When Nb2VCN2 (I4mm) is calculated with SevenNet-l3i5 (machine-learned potential), the formation energy is -0.78 eV/atom.
When WMo2S6 (Cm) is calculated with PBE+D3(BJ), the shortest bond length from Mo to its first coordination sphere is 2.397 Å and the first-shell Mo bond distance (max.) is 2.408 Å.
We ran PET-OMAD-S+D3(BJ) (machine-learned potential) on wurtzite CuCl (P63mc) (+0.8% uniaxial strain along [1-100]) and found that its average volume per atom is 17.9 Å³ per atom. Experimentally, unstrained CuCl (P63mc) has a volume of 21.25 Å³/atom (diffraction).
When AsNiSe3 (C2/m) (at 4.5 GPa) is calculated with rVV10, the b is 11.03 Å, the lattice parameter c is 6.021 Å, the density is 6.024 g/cm^3, the average nearest-neighbor distance is 2.454 Å and the average nearest-neighbor distance at the 5-coordinate As site is 2.692 Å.
We ran PBEsol on ordered Mg0.5Hg0.5S (P-4m2) (-3.6% biaxial strain in the (001) plane) and found that its out-of-plane strain normal to (001) is 5.502 %.
When Ga3AsSb2 (P3m1) is calculated with PBEsol (remark: doubtful), the elastic constant C44 is 26.75 GPa, the ν_VRH is 0.251, the empirical-model Hv is 5.039 GPa, the longitudinal sound velocity vl (polycrystalline) is 4.270 km/s, the shear sound speed (polycrystalline) is 2.464 km/s and the elastic Debye temperature θD is 272.9 K.
We ran PBE on HfMo2N3 (P63/mmc) and found that its density is 10.71 g/cm^3, its average nearest-neighbor distance is 2.207 Å, its lattice parameter a is 2.921 Å and its lattice parameter c is 17.31 Å.
When HfSSe (P3m1) (-3% biaxial strain in the (0001) plane) is calculated with LDA, the energy difference ΔE with respect to the unstrained lattice is 20.22 meV per atom and the mean biaxial stress (tension positive) is -4.798 GPa.
When Bi2TaOsO8 (I-4) is calculated with PBE, the density is 9.127 g/cm^3, the average nearest-neighbor distance is 1.974 Å, the lattice parameter a is 5.364 Å, the lattice parameter c is 11.60 Å and the average nearest-neighbor distance at the 8-coordinate Bi site is 2.479 Å.
We ran PBE on SnAl2 (I4/mmm) (on the lattice of GaAl2) and found that its mean density of states in a window of roughly ±0.2 eV centred on EF is 0.420 states/eV per atom.
When ordered Mg0.375Cd0.625S0.875Se0.125 (P3m1) is calculated with MACE-MPA-0 (machine-learned potential), the formation energy is -0.93 eV/atom.
When vanadium dioxide (VO2) (I4/mmm) (+3% uniaxial strain along [001]) is calculated with PBEsol, the net magnetic moment μ is 0.32 μB per atom.
We ran PBEsol on RuCo3Si8 (Cmmm) (remark: doubtful: it includes the strain energy of another functional's geometry) and found that its formation energy is -0.49 eV/atom.
We ran SevenNet-l3i5+D3(BJ) (machine-learned potential) on InAl3As4 (Amm2) (-1.5% biaxial strain in the (010) plane, other dimensions held) and found that its energy difference ΔE with respect to the unstrained lattice is 5.338 meV per atom and its mean biaxial stress (tension positive) is -2.426 GPa.
We ran PBE0@PBE on cadmium fluoride (CdF2) (P42/mnm) (+1.2% biaxial strain in the (001) plane) and found that its theoretical lowest direct band-gap energy E_dir is 5.658 eV. In experiments on unstrained CdF2 (Fm-3m), the smallest direct gap is 8.4 eV.
We ran rev-vdW-DF2 on a sheet of SnSiCS (remark: doubtful) and found that its E_vac − E_CBM is 3.92 eV.